| Crystal | Space group | Case | Functional | Remark | Result | expt. |
|---|---|---|---|---|---|---|
| ordered Sn0.5Ge0.25Si0.25 | R3m, no. 160 | neutral Sn on the Ge site, 28-atom host supercell | PBE | - | computed gap between the highest occupied and lowest unoccupied levels 0.000 eV | - |
| Cu | - | (111)-oriented film, thickness ≈ 8 Å | MS2 | - | electron work function 4.90 eV | - |
| ScB2N3 | C2/m, no. 12 | - | PBE | - | minimum distance between any two atoms 1.438 Å | - |
| ordered Zr0.75Ti0.25Se2 | Pmm2, no. 25 | - | vdW-DF-C09 | - | computed bandgap energy 0.40 eV | - |
| GeSi2N4 | Pm, no. 6 | neutral vacancy on the N sublattice (site 3 of 8), 28-atom cell, chemical potentials of the pure elements | LDA | doubtful: it includes the strain energy of another functional's geometry | formation energy E_f 6.11 eV | - |
| ordered PbTe0.5S0.5 | P4/mmm, no. 123 | - | HSEsol | doubtful: it includes the strain energy of another functional's geometry | energy relative to the composition-weighted average of PbS and PbTe in their Fm-3m forms 95.51 meV per atom | - |
| TiVO4 | P-421m, no. 113 | (100)-oriented surface, 9.1 Å thick film | PBEsol | doubtful | density of states N(E) averaged over approximately E_F ± 0.2 eV 0.233 states/eV per atom; degree of spin polarisation around E_F 97.53 % | - |
| K2Sn2CTe | P3m1 | (11-20) surface, 3.8 Å film | LDA | - | density of states N(E) averaged over approximately E_F ± 0.2 eV 0.602 states/eV per atom | - |
| ordered WS0.75Se1.25 | Pm, no. 6 | neutral vacancy on the W sublattice (site 2 of 4), 24-atom host supercell | PBE+D3(BJ) | - | average outward movement of the atoms coordinating the defect site -0.015 Å; maximum displacement of a host atom from its unrelaxed position 0.452 Å | - |
| W2RuIrO8 | Cmm2, no. 35 | neutral Ru on the W site (site 2 of 2), 24-atom cell, chemical potentials of the pure elements | r2SCAN+rVV10 | doubtful: it includes the strain energy of another functional's geometry | formation energy E_f 2.28 eV | - |
| VCrF6 | R-3, no. 148 | - | rSCAN | - | magnetic moment 0.62 μB/atom | - |
| Sn2BiSb3Te8 | Pm, no. 6 | 2D sheet, 1L | rev-vdW-DF2 | - | average nearest-neighbor distance 3.066 Å; distance between the outermost atomic planes 11.23 Å; unit cell dimension a 4.355 Å; b-axis lattice constant 7.552 Å | - |
| orthorhombic MgSiN2 | Pna21 | - | SevenNet-l3i5+D3(BJ) (machine-learned potential) | - | atomic volume 10.6 A^3/atom | - |
| PtSnSe | P213, no. 198 | P-for-Sn substitution, substitution level 1/8 | SCAN | - | computed gap between the highest occupied and lowest unoccupied levels 0.000 eV | - |
| Sc4Ir7Si6 | Im-3m, no. 229 | Ti-for-Sc substitution, substitution level 1/8 | AM05 | doubtful: it includes the strain energy of another functional's geometry | energy of substitution 0.69 eV | - |
| CoNi | R-3m, no. 166 | (11-20)-oriented surface, 4.9 Å thick film | LDA | - | density of states N(E) averaged over approximately E_F ± 0.2 eV 1.428 states/eV per atom; largest single-site spin moment (m_max) 1.842 μB | - |
| CSi7 | Pm, no. 6 | - | MACE-MPA-0 (machine-learned potential) | - | ΔE_f 0.16 eV atom⁻¹ | - |
| ordered SnS1.5Se0.5 | Cm, no. 8 | 2D sheet, 2-layer | PBE+D3(BJ) | - | average nearest-neighbor distance 2.607 Å; distance between the outermost atomic planes 9.014 Å; average interlayer distance d 5.896 Å | - |
| wurtzite BP | P63mc | - | PBEsol | - | atomic volume 11.5 A^3/atom | BP (F-43m): volume = 11.68 Å³/atom (diffraction) |
| Mg3Cd2ZnSe6 | Cm, no. 8 | - | PBEsol | - | ΔE_f -0.89 eV atom⁻¹ | - |
| Ba2Ca2HfTi3O12 | P-4, no. 81 | - | LDA | doubtful: the cell and its end members may not have kept one structure | energy relative to the composition-weighted average of BaCaTi2O6 and BaCaHf2O6 in their I-42m forms 5.785 meV per atom | - |
| Cs2Mg2Br3I3 | P-6m2, no. 187 | neutral vacancy on the Cs sublattice (site 2 of 2), 30-atom host supercell | PBEsol | - | average outward movement of the atoms coordinating the defect site 0.021 Å; maximum displacement of a host atom from its unrelaxed position 0.071 Å | - |
| Sn2GeSe6 | C2/m, no. 12 | - | PET-OMat-S+D3(BJ) (machine-learned potential) | - | min. optical phonon freq. at Γ (imag. as negative) 50.68 cm^-1 | - |
| cotunnite-type PbF2 | - | (010)-oriented surface, 3.9 Å thick film | PBE0@PBE | - | E_vac − E_VBM 8.26 eV | - |